formula	space group	case	theory	remark	result	expt.
K3Fe2F7	I4/mmm	-	PBE+U	-	largest spin moment on one atom 3.770 μB	-
rock-salt SiC	Fm-3m	+2% biaxial strain in the (001) plane	DFT (PBE)	-	volume 8 Å³ per atom	unstrained SiC (R3m): volume 10.36 Å³/atom (diffraction)
Ag6InSn	P4/mmm	+3% biaxial strain parallel to (001), zero out-of-plane strain	DFT-LDA	-	density of states within about 0.2 eV of the Fermi level 0.313 states/eV per atom; mean in-plane stress, positive in tension 6.038 GPa	-
CSi3	C2/m	-	r2SCAN meta-GGA	-	density 2.704 g/cm³; mean distance to the nearest neighbour 1.958 Å; lattice constant a 11.41 Å; lattice constant b 3.420 Å; lattice constant c 6.143 Å; β of the conventional cell 99.33 °	-
ScAlN2	P3m1	-	PET-OMAD-S+D3(BJ) (machine-learned potential)	-	volume 12 Å³ per atom	-
ZnSe	-	cell parameters taken from ZnS	HSE06@PBE	-	computed band gap 3.1 eV	unstrained ZnSe (phase not stated): band gap 2.7 eV (300 K, direct; zincblende and wurtzite not distinguished)
Fe2Co2Ni	C2/m	under an applied pressure of 5 GPa	DFT (PBE)	-	longest distance from Ni to its first shell of neighbours 2.491 Å; change in volume -2.463 %	-
Hf2N2Se	P-3m1	-	SevenNet-0 (machine-learned potential)	-	elastic constant C44 49.73 GPa; Poisson's ratio (Hill average) 0.354; longitudinal speed of sound in a polycrystal 4.803 km/s; transverse speed of sound in a polycrystal 2.282 km/s; elastic Debye temperature 309.4 K	-
Zn2MnSi	Fm-3m	at 12 GPa	DFT (PBE)	-	computed band gap 0.0 eV	-
Ge2SiN4	Pm	-	r2SCAN meta-GGA	-	mean electron mass 0.33 electron masses	-
Sc2RuBiO6	R3	-0.75% biaxial strain in the (0001) plane	DFT (PBE)	-	density of states within about 0.2 eV of the Fermi level 0.483 states/eV per atom; spin polarisation near the Fermi level -98.52 %; largest spin moment on one atom 0.598 μB; energy relative to the unstrained cell 1.018 meV/atom; mean in-plane stress, positive in tension -1.645 GPa	-
YGaAl2N4	P3m1	-	DFT-LDA	-	lowest optical phonon at the zone centre (negative if imaginary) 63.28 cm⁻¹	-
hexagonal Y2O3	P-3m1	(11-20)-plane biaxial strain: +1%	MACE-MPA-0 (machine-learned potential)	-	energy relative to the unstrained cell 1.598 meV/atom; mean in-plane stress, positive in tension 1.838 GPa	-
Sb2Se3	-	freestanding sheet	DFT (PBEsol)	-	ionization potential 5.2 eV	-
RuCu	Cmmm	-	DFT (PBEsol)	-	density 10.66 g/cm³; mean distance to the nearest neighbour 2.557 Å; lattice constant a 2.674 Å; lattice constant b 4.360 Å; lattice constant c 4.397 Å; mean distance from the Ru site to its 14 nearest neighbours 2.733 Å	-
Fe2Co3Ag3	P4mm	+2.4% uniaxial strain along [100]	DFT (PBE)	doubtful	spin polarisation near the Fermi level -52.78 %	-
Ca2CuBiO4	P4/mmm	-	MACE-MPA-0 (machine-learned potential)	without LO-TO splitting	top optical phonon 517 cm⁻¹	-
4H-ZnS	-	-	DFT (PBE)	-	energy relative to the P3m1 structure 0.95 meV/atom	-
RhCo3	Cmmm	-	RPBE	-	density of states within about 0.2 eV of the Fermi level 1.290 states/eV per atom; mean Fermi velocity 2.794 10⁵ m/s; spin polarisation near the Fermi level -61.99 %; largest spin moment on one atom 1.852 μB	-
wurtzite SnC	-	-	GW (G0W0@PBE)	-	computed band gap 1.5 eV	-
KLaHf2O6	I-42m	-1.5% strain applied along the [001] axis	vdW-DF	-	energy relative to the unstrained cell 2.739 meV/atom; uniaxial stress, positive in tension -4.218 GPa	-
Hf2N2S	P63/mmc	-	SevenNet-l3i5 (machine-learned potential)	-	lowest optical phonon at the zone centre (negative if imaginary) 45.59 cm⁻¹	-
TaNbC2	P-6m2	+3% [11-20] uniaxial strain, lateral dimensions fixed	PET-OMat-S (machine-learned potential)	-	energy relative to the unstrained cell 10.21 meV/atom; uniaxial stress, positive in tension 8.080 GPa	-
BiRuO3	R3c	-	DFT (PBEsol)	-	density of states within about 0.2 eV of the Fermi level 0.625 states/eV per atom	-